Within PBE, CsLaS$_{2}$ (R-3m, no. 166) (+3% shear strain between [0001] and [1-100]) is found to have an E$_{strained}$ − E$_{unstrained}$ of 1.764 meV per atom and a σ$_{shear}$ of 0.583 GPa.
AuCrTe$_{2}$ (P-3m1, no. 164) was studied in PBE, where its volume equals 23.9 A^3/atom.
Within LDA, F$_{4}$InLi (R-3m, no. 166) is found to have a calculated band gap E$_{g}$ of 3.62 eV.
alpha-bismuth triborate (+2.25% biaxial strain in the (100) plane) was studied in PBEsol, where its calculated band gap E$_{g}$ equals 3.84 eV. In experiments on unstrained BiB3O6 (C2), the band gap is 4.55 eV (single crystal).
AsCCsY$_{2}$ (P4mm, no. 99) was studied in PET-OMat-S (machine-learned potential), where its C$_{44}$ equals 5.26 GPa and its Voigt-Reuss-Hill Poisson ratio ν$_{VRH}$ equals 0.272.
SiYb (Cmcm, no. 63) was studied in r²SCAN+D3(BJ), where its density of states N(E) averaged over approximately E$_{F}$ ± 0.2 eV equals 0.322 states/eV per atom and its mean Fermi velocity ⟨v$_{F}$⟩ equals 3.836 10⁵ m/s.
Co (Fd-3m) was studied in LDA (remark: doubtful), where its density equals 9.333 g/cm³. In experiments on Co (hexagonal, P63/mmc), the density is 8.89 g/cm³ (293 K).
27R-SiC (R3m) (-0.5% biaxial strain in the (0001) plane) was studied in PBEsol, where its volume equals 10.3 A^3/atom. Experiment gives unstrained SiC (27-layer polytype, R3m) a volume of 10.34 Å³/atom (diffraction).
Ge$_{9}$Si (Cm, no. 8) was studied in GFN1-xTB (tight binding), where its volume equals 24.1 A^3/atom.
yttrium niobate (P2/c, no. 13) (started as P2/c) was studied in PBEsol (remark: doubtful: it includes the strain energy of another functional's geometry), where its formation enthalpy equals -3.27 eV per atom.
Within PBEsol, C$_{2}$Co$_{6}$MgTi (P4/mmm, no. 123) is found to have a formation enthalpy of -0.24 eV per atom.
Within MACE-MPA-0+D3(BJ) (machine-learned potential), SnSiO4 (F-43m) is found to have a bulk modulus of 103 GPa.
HfO$_{4}$Sn (P-4m2, no. 115) was studied in GW (G₀W₀@PBE), where its calculated minimum direct band gap equals 3.315 eV.
A sheet of HfS$_{2}$SnTe$_{2}$ (-1.5% uniaxial strain in its plane, at right angles to a shortest lattice vector) was studied in RPBE (remark: doubtful), where its workfunction equals 5.20 eV.
Within r2SCAN, BiFeMoP (Pm, no. 6) (on the lattice of FeMoPSb) is found to have a magnetic moment per atom of 0.36 μ_B/atom.
Mg$_{4}$N$_{4}$Re (P-43m, no. 215) (+3% biaxial strain in the (001) plane) was studied in PBEsol, where its density of states N(E) averaged over approximately E$_{F}$ ± 0.2 eV equals 0.542 states/eV per atom, its spin polarization P close to the Fermi level equals 40.98 %, its largest atomic spin magnetic moment equals 1.109 μ_B, its E$_{strained}$ − E$_{unstrained}$ equals 16.92 meV per atom and its mean biaxial stress (tension positive) equals 7.126 GPa.
Pb3SnTi2O9 (P4/mmm) was studied in PBE+U, where its calculated minimum direct band gap equals 2.358 eV.
Within PBEsol, Mg3Hg5S7Se (P3m1) (remark: doubtful: the gap is so narrow that the bands may be crossed or inverted) is found to have a calculated band gap E$_{g}$ of 0.08 eV.
Al$_{4}$SSe$_{3}$ (P3m1, no. 156) was studied in PBE0, where its calculated minimum direct band gap equals 3.768 eV.
Within r2SCAN, GdB3C3 (R3m) is found to have a magnetic moment per atom of 1.00 μ_B/atom.
Hf$_{2}$KO$_{6}$Sc (Amm2, no. 38) was studied in PBEsol, where its density equals 6.593 g/cm³, its mean nearest-neighbour distance equals 2.075 Å, its lattice constant a equals 8.121 Å, its unit-cell parameter b equals 5.638 Å, its lattice constant c equals 5.908 Å and its average nearest-neighbor distance at the 11-coordinate Sc site equals 2.683 Å.
O$_{4}$Pb$_{3}$Sn (Pm, no. 6) (+2% biaxial strain in the (001) plane) was studied in rev-vdW-DF2, where its lattice constant a equals 5.685 Å, its unit-cell parameter b equals 4.769 Å, its lattice constant c equals 5.856 Å, its density equals 8.450 g/cm³, its mean nearest-neighbour distance equals 2.214 Å and its minimum distance from O to its nearest neighbors equals 2.104 Å.
rock-salt TiC (Fm-3m) (+2% uniaxial strain along [001], other dimensions held) was studied in PBE (remark: without LO-TO splitting), where its highest-frequency Γ mode without LO–TO splitting equals 510 cm⁻¹.
Within PBE, SiGe5Sb8 (Pm) is found to have a volume of 34.2 A^3/atom.